Simulation summary

* CuInTe2 (I-42d), (110) surface, 8.7 Å film: DFT-HSE06 ionization potential 5.1 eV
* GaAlN2 (P1, triclinic), As on the N site (site 3 of 6), 1 of 12 replaced: PET-OMat-S (machine-learned potential) substitutional energy 4.5 eV
* Ag2GeS3 (Cmc2_1, orthorhombic), (100) slab, film thickness 17.5 Å: HSE06@PBE electron affinity χ 4.4 eV
* GeSb2SeTe3 (R3m, rhombohedral), 2D sheet, thickness 1 layer: DFT (LDA) (remark: doubtful: it includes the strain energy of another functional's geometry) formation enthalpy -0.1 eV/atom
* TaAl (P4/mmm, tetragonal): SCAN density of electronic states g(E) within roughly 0.2 eV on either side of the Fermi level 0.333 states/eV per atom, average Fermi velocity 6.465 10⁵ m/s
* Ca3LaSn2 (P-3m1, trigonal): DFT-r2SCAN formation enthalpy -0.7 eV/atom
* MgZnO2 (Cmmm, orthorhombic): DFT-PBEsol volume per atom 12 Å³ per atom
* ZrVSi (P4/nmm, tetragonal): PET-MAD-S 1.6 (machine-learned potential) volume per atom 16 Å³ per atom; vs experiment: volume 16.41 Å³/atom (diffraction)
* Sc2TiSiO7 (Cm): SevenNet-0 (machine-learned potential) volume per atom 13 Å³ per atom
* Cd2SSe (P3m1, trigonal): optB88-vdW calculated widest gap in the density of states around EF 0.756 eV, calculated electronic gap between occupied and empty levels 0.756 eV
* WRe (Cmmm), Mn substituting for W, 12.5% Mn: DFT-PBEsol density of electronic states g(E) within roughly 0.4 eV on either side of the Fermi level 0.843 states/eV per atom, spin polarization P close to the Fermi level 4.89 %, cell spin magnetic moment 2.562 Bohr magnetons, largest atomic spin magnetic moment 2.437 Bohr magnetons
* InSbSe3, neutral Se monovacancy (next to 3 Sb) in a sheet, periodic cell with 35 atoms: DFT-HSE06 calculated widest gap in the density of states around EF 0.941 eV, calculated electronic gap between occupied and empty levels 0.941 eV
* BaPtSi3 (I4mm), (100) surface, 4.4 Å film: DFT-PBEsol surface energy σ 1.0 J/m^2
* rock-salt TaC, (110) slab, film thickness 7.9 Å: DFT-PBEsol WF 4.1 eV; vs experiment: TaC (Fm-3m): work function 3.93 eV (298 K)
* Au3Cu (P4/mmm, tetragonal), Fe on the Cu site, 1 of 8 replaced: DFT-PBEsol lattice constant a 2.865 Å, c lattice constant 7.610 Å, mean distance between the dopant and its 12 nearest neighbours 2.728 Å, relative change in volume per atom 0.264 %
* KCrS2 (R-3m): DFT-PBEsol largest atomic spin magnetic moment 2.727 Bohr magnetons; vs experiment: ordered moment 3.04 μB (powder, for Cr, neutron diffraction)